DFT results

Crystal & Space group & Case & Functional & Theoretical electronic band gap [eV] & observed \\
\hline
monoclinic ordered Zr0.25Hf0.75O2 & C2/m & - & HSE06 hybrid DFT & 5.3 & - \\
monoclinic Al2Ga2P2AsSb (010) surface & Cm & 10.0 Å thick film & DFT (PBEsol) & 0.6 & - \\
trigonal InGaPSb (11-20) surface & P3m1 & 6.3 Å thick film & DFT (PBEsol) & 0.6 & - \\
BaSr2TiMoO8 & R3m & - & HSE06 hybrid DFT & 4.3 & - \\
rhombohedral InGaZnO4 & R3m & - & vdW-DF & 1.5 & InGaZnO4 (R-3m): band gap 3.5 eV (single crystal) \\
monoclinic KAgSiO3 (001) surface & C2/c & 10.0 Å thick film & r2SCAN meta-GGA & 2.5 & - \\
monoclinic Mg2CaCl6 & C2/m & - & r2SCAN+D3(BJ) & 5.7 & - \\
rhombohedral PbSnSeTe & R3m & - & HSE06@PBE & 0.2 & - \\
rhombohedral In2CO (11-20) surface & R3m & 5.5 Å thick film & DFT (PBE) & 0.0 & - \\
orthorhombic GeHf2O6 & C222 & - & PBE0 & 6.7 & - \\
trigonal ordered In0.75Ga0.25N & P3m1 & - & rSCAN & 0.3 & - \\
β-Ge3N4 & P63/m & - & DFT-LDA & 1.8 & - \\
HfZr2S6 & C2/m & sheet, 2 layers & HSE06@PBE & 2.0 & - \\
rhombohedral TlNaF2 (11-20) surface & R-3m & 3.5 Å thick film & DFT-LDA & 4.2 & - \\
orthorhombic ordered W0.5Mo0.5O3 & Pmc21 & - & r2SCAN+rVV10 & 1.6 & - \\
tetragonal ordered Si2.5Ge1.5C (100) surface & I-4m2 & 5.4 Å thick film & DFT (PBEsol) & 0.0 & - \\
orthorhombic ordered Sn0.5Ge0.5O2 & Cmmm & - & PBE0@PBE & 3.1 & - \\
AlBN2 & - & sheet & HSE06@PBE & 4.6 & - \\
γ-CuTi-type ZrAg (110) surface & - & 7.3 Å thick film & rev-vdW-DF2 & 0.0 & - \\
tetragonal ordered In0.5Ga0.5Se (110) surface & P4/mmm & 8.5 Å thick film & DFT (PBEsol) & 0.0 & - \\
Janus SnSSe & P3m1 & sheet, 4 layers & HSE06@PBE & 1.1 & SnSSe (alloy, P-3m1): band gap 1.59 eV (nanostructure, diffuse reflectance) \\
cubic CsKBi2O6 & Fm-3m & - & revPBE & 0.0 & - \\
tetragonal SbSe3 (100) surface & P4/mmm & 5.8 Å thick film & DFT (PBEsol) & 0.0 & - \\
trigonal PtS2 & P-3m1 & two-dimensional crystal, 1L & HSE06 hybrid DFT & 2.7 & PtS2 (1T layered, P-3m1): band gap 1.03 eV (few layers, film, 3.8 nm, 77 K, STS) \\